Q: What does MS1 give for MgSn2 [R-3m]?
A: The E_form is -0.07 eV/atom.

Task: estimate the HSE06 result for CsRbCa2P2 [P4mm, no. 99].
Answer: average volume per atom 34.1 Å³ per atom

Q: What does r2SCAN give for BeCd3S4 [P-43m, no. 215] (cell parameters taken from BeZn3S4)?
A: The avg. NN distance r_NN is 2.142 Å and the average Cd-site bond length (4 nearest neighbors) is 2.386 Å.

Task: estimate the r2SCAN result for LaMgPd2Zn [I-4m2] (on the lattice of SrMgPd2Zn).
Answer: avg. NN distance r_NN 2.758 Å and average La-site bond length (16 nearest neighbors) 3.432 Å

Q: What does r2SCAN-L give for WNiCu2 [P4mm]?
A: The E_form is 0.12 eV/atom.

Task: estimate the PET-OMat-S (machine-learned potential) result for In5N2PAs2 [Cm].
Answer: E_form 0.00 eV/atom

Task: estimate the BLYP result for Al2B2P3Sb [R3m, no. 160].
Answer: average volume per atom 19.1 Å³ per atom

Q: What does HSE06 give for AgCuF6 [P312] (+2.4% shear strain between [11-20] and [1-100])?
A: The lowest zone-centre optic mode frequency (negative when imaginary) is 143.1 cm⁻¹.

Task: estimate the PET-OMAD-S (machine-learned potential) result for Sn3Ge2C [I-4m2, no. 119] (under uniaxial strain of -2% in the [001] direction).
Answer: average volume per atom 23.6 Å³ per atom

Task: estimate the WC result for Ag4Si [Cmmm, no. 65] (cell parameters taken from Pd4Si).
Answer: density of electronic states g(E) within roughly 0.2 eV on either side of the Fermi level 0.307 states/eV per atom

Task: estimate the PET-MAD-S 1.6 (machine-learned potential) result for Cu2Si [Cmcm, no. 63].
Answer: E_form 0.02 eV/atom

Task: estimate the r2SCAN result for Ga2AlBP4 [P-42m, no. 111] (remark: without LO-TO splitting).
Answer: highest optical phonon frequency at Γ 579 cm⁻¹

Task: estimate the LDA result for MgZrIrIn [F-43m, no. 216].
Answer: hole effective mass (harmonic mean over directions) 0.557 m_0

Q: What does r2SCAN+D3(BJ) give for As4Se3Te3 [Cm, no. 8] ((100) biaxial strain, ε = -3%)?
A: The average volume per atom is 24.9 Å³ per atom.

In experiments on GeCl4 (P21/c), the volume is 29.76 Å³/atom (193 K, diffraction).
Q: What does SCAN+rVV10 give for GeCl4 [I-42m, no. 121]?
A: The average volume per atom is 28.1 Å³ per atom.

Q: What does r2SCAN give for Sr2PdGe [Amm2]?
A: The mass density is 5.071 g/cm^3, the avg. NN distance r_NN is 2.828 Å, the unit-cell parameter a is 4.578 Å, the b lattice parameter is 4.796 Å, the unit cell dimension c is 10.57 Å and the average Sr-site bond length (13 nearest neighbors) is 3.617 Å.

Task: estimate the r2SCAN+D3(BJ)-ATM result for Cs2PdH6 [Fm-3m].
Answer: static k value 5.4

Task: estimate the PBEsol result for In5NAs3Sb [R3m, no. 160].
Answer: average volume per atom 26.6 Å³ per atom

Q: What does mBEEF give for Cu3Ga [Pm-3m, no. 221]?
A: The density of electronic states g(E) within roughly 0.2 eV on either side of the Fermi level is 0.277 states/eV per atom and the average Fermi velocity is 11.30 10⁵ m/s.

Q: What does sX-LDA give for PuCl3 [P63/m, no. 176]?
A: The maximum site-projected spin moment is 5.001 Bohr magnetons.

Task: estimate the LDA (VWN) result for V2Cu3Ir3 [P-6m2, no. 187].
Answer: computed energy gap 0.00 eV

Q: What does PBEsol0 give for Cs3RbAu2AsP [Pm, no. 6]?
A: The computed energy gap is 2.02 eV.

Q: What does LDA give for MgCd4S2Te3 [R3m]?
A: The E_form is -0.55 eV/atom.

Q: What does PET-OMAD-S (machine-learned potential) give for GaAl3As3Sb [R3m, no. 160]?
A: The average volume per atom is 24.3 Å³ per atom.

Task: estimate the PBEsol result for TiNi2 [Cmcm, no. 63] (under uniaxial strain of +1% in the [010] direction).
Answer: computed energy gap 0.00 eV

Q: What does MACE-MPA-0 (machine-learned potential) give for NiSn4 [I4/mmm, no. 139] ((001) in-plane biaxial strain of +2.4%, no out-of-plane cell relaxation) (remark: without LO-TO splitting)?
A: The highest optical phonon frequency at Γ is 153 cm⁻¹.

Task: estimate the HSE06 result for Ge2Si [I4/mcm].
Answer: computed energy gap 0.00 eV

Task: estimate the LDA result for Cu2CdGeSSe3 [Cm, no. 8] (P = 1 GPa).
Answer: average volume per atom 21.4 Å³ per atom

Q: What does LC-ωPBE give for Al3PSb2 [P3m1] (+0.8% uniaxial strain along [0001])?
A: The computed energy gap is 5.44 eV.

Q: What does HISS+SOC give for HfPt3S8 [P-3m1] (+3% biaxial strain in the (0001) plane, other dimensions held)?
A: The computed energy gap is 1.50 eV.

Q: What does HSE06 give for CsAlSe3 [Cc, no. 9] ((001) biaxial strain, ε = +1.6%) (remark: without LO-TO splitting)?
A: The highest optical phonon frequency at Γ is 404 cm⁻¹.

Task: estimate the PET-OMat-S (machine-learned potential) result for SrHfO3 [R-3, no. 148].
Answer: average volume per atom 15.1 Å³ per atom